Computed values

- wurtzite ZnO, (10-10) face, 8.4 Å film: PBEsol+D3(BJ) calculated direct band gap 1.246 eV; vs experiment: bulk ZnO (wurtzite, P63mc): band gap = 3.37 eV (bulk)
- Tl3ClBr2 (space group P-6m2), Pb substituting for Tl (next to 6 Br), under -2.4% of biaxial strain in the (0001) plane (on the ordered crystal's own axes), 1 in 12: PBE (remark: doubtful) net spin magnetisation per cell 0.333 μB, maximum site-projected spin moment 0.070 μB
- NaCrSe<sub>2</sub> (space group R-3m), neutral vacancy on the Na sublattice, 28-atom cell: LDA calculated largest energy gap near the Fermi level 0.617 eV, calculated HOMO-LUMO gap 0.000 eV
- SnGeO<sub>4</sub> (space group Pmn2<sub>1</sub>), neutral vacancy on the Ge sublattice, 24-atom cell: PBE net spin magnetisation per cell 3.999 μB, maximum site-projected spin moment 0.441 μB
- 2H-LiNbS<sub>2</sub>: PBE cell length a 3.370 Å, length of lattice vector c 12.94 Å; vs experiment: a = 3.331, c = 12.9 Å
- InTe (space group P63/mmc): PBEsol calculated energy band gap 0.20 eV; vs experiment: InTe (P63/mmc): band gap = 1.8 eV (film, 2 layers, scanning tunnelling spectroscopy)
- CdZn<sub>2</sub>S<sub>2</sub>Se (space group Imm2), (100) face, 8.0 Å film: PBE electron affinity (EA) 4.03 eV
- MgCd<sub>5</sub>O<sub>6</sub> (space group Cm): PBE ΔE<sub>f</sub> -1.26 eV/atom
- Mn<sub>2</sub>SO<sub>3</sub> (space group Pmc2<sub>1</sub>): PBEsol ΔE<sub>f</sub> -1.34 eV/atom
- LuTlPI, freestanding sheet: WC (remark: doubtful) E<sub>vac</sub> − E<sub>VBM</sub> 5.24 eV
- Ti<sub>6</sub>CN<sub>5</sub> (space group P2/m), Mo on the Ti site (site 2 of 4), 1 in 12: PBEsol (remark: doubtful: it includes the strain energy of another functional's geometry) energy of substitution 2.95 eV
- Ti<sub>2</sub>IrNiGe<sub>2</sub> (space group Pmn2<sub>1</sub>), (100) face, 5.8 Å film: PBE DOS within ~0.2 eV of E<sub>F</sub> 0.722 states/eV per atom
- KYF<sub>4</sub>, thin (11-20)-oriented layer, about 8 Å thick (on the ordered crystal's own axes), with Rb for the outermost K: HSE06@PBE calculated energy band gap 8.41 eV
- rutile-type CaBr<sub>2</sub> (space group P4<sub>2</sub>/mnm), (001) face, 8.8 Å film: r²SCAN ⟨d<sub>NN</sub>⟩ 2.798 Å, slab thickness d between the centres of the outermost atoms 6.833 Å, minimum atomic pair distance r<sub>min</sub> 2.771 Å
- zinc-blende CdSe, (110) face, 13.2 Å film: LAK electron affinity (EA) 4.38 eV; vs experiment: CdSe (hexagonal, P63mc): electron affinity = 4.95 eV
- PdPtF<sub>6</sub> (space group R-3), (11-20) face, 7.9 Å film: PBE E<sub>vac</sub> − E<sub>VBM</sub> 7.77 eV
- Cu2TlTe2 (space group I4/mmm), (101) surface, 11.7 Å film: PBE surface formation energy 0.19 J/m^2
- rhombohedral Bi<sub>2</sub>Se<sub>3</sub>, freestanding sheet, 3 layers: vdW-DF calculated energy band gap 0.51 eV; vs experiment: Bi2Se3 (tetradymite-type layered, R-3m): optical gap = 0.52 eV (few layers, film, 6 layers, optical absorption)
- Hf<sub>2</sub>ZrS<sub>6</sub> (space group R-3), freestanding sheet, 2 layers: LDA electron affinity (EA) 5.56 eV
- Pb<sub>2</sub>NiWO<sub>6</sub> (space group Fm-3m): PBEsol maximum site-projected spin moment 1.587 μB
- InGaSe<sub>2</sub> (space group R3m): PBE+D4 calculated largest energy gap near the Fermi level 0.357 eV, calculated HOMO-LUMO gap 0.357 eV
- Cd<sub>2</sub>Zn<sub>8</sub>Te<sub>3</sub>S<sub>3</sub>Se<sub>4</sub> (space group Pm): PET-OMat-S (machine-learned potential) ΔE<sub>f</sub> -0.61 eV/atom
- Sc2Ge2S5 (space group P-3m1): LDA calculated direct band gap 0.713 eV
- rhombohedral Sb<sub>2</sub>Se<sub>3</sub>, freestanding sheet, 1 layer: PBE+D3(BJ) E<sub>vac</sub> − E<sub>VBM</sub> 5.38 eV; vs experiment: Sb2Se3 (orthorhombic, Pbnm setting, Pnma): ionisation energy = 5.13 eV ((100) face, XPS valence band edge and secondary electron cut-off)